Simulation summary

cubic yttria, +2.4% biaxial strain parallel to (001)
functional: MACE-MPA-0 (machine-learned potential)
cell volume per atom: 15.7 Å3/atom
experiment: unstrained Y2O3 (Ia-3): volume = 14.90 Å³/atom (295 K, diffraction)

Sn2GeSiO8 (I-4), -0.8% biaxial strain in the (110) plane
functional: rigid-ion Morse (force field)
cell volume per atom: 10.4 Å3/atom

InGa3As3Bi (Amm2), under an applied pressure of 2 GPa
functional: SevenNet-0 (machine-learned potential)
cell volume per atom: 26.4 Å3/atom

ordered Ti0.25Zr0.75O2 (Pmm2)
functional: PBE
cell volume per atom: 11.4 Å3/atom

Ba2SrHf3O9 (Cmmm)
functional: PBE
cell volume per atom: 14.6 Å3/atom

ordered W0.75Mo0.25O3 (Pmm2)
functional: PBE
cell volume per atom: 14.4 Å3/atom

Zr2PtNi (P4/mmm)
functional: EAM (force field)
remark: doubtful: it relaxed to a cell whose proportions differ from the given one's by over 8%
cell volume per atom: 17.7 Å3/atom

La2Ag3Au3Al4 (Amm2)
functional: MACE-MPA-0 (machine-learned potential)
cell volume per atom: 20.2 Å3/atom

YGa3Al4N8 (Pm)
functional: PBEsol
cell volume per atom: 11.6 Å3/atom

Co2NiPt2CuAl6 (Pmm2)
functional: MACE-MPA-0 (machine-learned potential)
cell volume per atom: 13.0 Å3/atom

Mg4Ge2SnSiN8 (P1)
functional: PBE
cell volume per atom: 12.3 Å3/atom

NaPt3Al (P6/mmm)
functional: PET-OMAD-S (machine-learned potential)
cell volume per atom: 16.8 Å3/atom

In3GaN4 (Pm), +2% biaxial strain in the (001) plane
functional: PBEsol+D3(BJ)
cell volume per atom: 14.7 Å3/atom

Sb (antimony) (P4/mmm)
functional: r2SCAN+rVV10
cell volume per atom: 29.1 Å3/atom
experiment: Sb (R-3m): volume = 30.20 Å³/atom (diffraction)

Sr2InVS6 (Pmm2), under an applied pressure of 8 GPa
functional: PBEsol
cell volume per atom: 20.9 Å3/atom

RbC8 (rubidium graphite) (P6/mmm), -1% biaxial strain parallel to (0001)
functional: PBEsol
cell volume per atom: 13.0 Å3/atom

ordered WGe0.5Si1.5 (Amm2)
functional: PBEsol
cell volume per atom: 13.8 Å3/atom

Pt4AuCuSn2 (Amm2)
functional: PET-OMat-S (machine-learned potential)
cell volume per atom: 16.8 Å3/atom

Ru2IrNi (P3m1)
functional: PET-OMat-S (machine-learned potential)
cell volume per atom: 13.4 Å3/atom

ordered Ga0.5Al0.5N (R3m), +3% biaxial strain parallel to (11-20)
functional: PBEsol
cell volume per atom: 11.4 Å3/atom

ordered CdS0.75Se0.25 (Cm), under an applied pressure of 6 GPa
functional: PBE+D3(BJ)
cell volume per atom: 23.6 Å3/atom

BaSrTi2O6 (BST50) (Fm-3m)
functional: PBEsol
cell volume per atom: 12.3 Å3/atom

TiTaCo6 (P4/mmm), +2.4% uniaxial strain along [100]
functional: EAM (force field)
cell volume per atom: 12.5 Å3/atom

CuGeSe2 (P4mm)
functional: rVV10
cell volume per atom: 23.2 Å3/atom